| formula | symmetry | system | observed | functional | remark | result |
|---|---|---|---|---|---|---|
| In1 Ti2 | Cmcm | - | - | DFT-HSE06 | - | average volume per atom 18.3 Å^3/atom |
| SnSiO4 | P321 | - | - | DFT-HSE06 | - | ρ 3.014 g/cm3; ⟨dNN⟩ 1.725 Å; lattice parameter a 5.322 Å; unit cell dimension c 18.94 Å |
| Au3 Nb1 S3 Se1 | R3m | - | - | DFT-PBEsol | - | enthalpy of formation -0.36 eV/atom |
| La1 O3 Ti1 | P3m1 | in the unit cell of LaScO3 | unstrained La1 O3 Ti1 (orthorhombically distorted perovskite, Pnma): ordered moment = 0.46 μB (for Ti, neutron scattering) | DFT-r2SCAN | - | electronic density of states near the Fermi level (within about 0.2 eV) 0.449 states/eV per atom; spin polarisation near the Fermi level 100 %; largest single-site spin moment (m_max) 0.913 Bohr magnetons |
| Cr2 Cu2 O7 | C2/m | - | - | DFT-r2SCAN | - | average nearest-neighbor distance at the 6-coordinate Cu site 2.207 Å |
| Mg3La3Pt2Ag | P-62m | - | - | OFR2 | doubtful: it includes the strain energy of another functional's geometry | enthalpy of formation -0.71 eV/atom |
| rhombohedral S | R-3 | -0.75% biaxial strain in the (11-20) plane | unstrained S (R-3): volume = 24.10 Å³/atom (diffraction) | r2SCAN+D3(BJ) | - | average volume per atom 22.8 Å^3/atom |
| Ti6Ga2C | Fm-3m | - | - | DFT-r2SCAN | - | theoretical Eg 0.00 eV |
| Nb1 Rh2 Ru2 W1 | Imm2 | - | - | TM | doubtful: it includes the strain energy of another functional's geometry | enthalpy of formation 0.13 eV/atom |
| Ge4 Ir1 | P3_121 | - | - | SevenNet-l3i5 (machine-learned potential) | - | average volume per atom 18.1 Å^3/atom |
| Pb3 S4 Sn1 | C2/c | - | - | DFT-HSE06 | - | theoretical Eg 0.54 eV |
| ordered Ta0.5Nb0.5Mo | Pmmm | ε_biax = -3% in the (010) plane | - | DFT-PBEsol | without LO-TO splitting | top zone-centre optical mode 278 cm^-1 |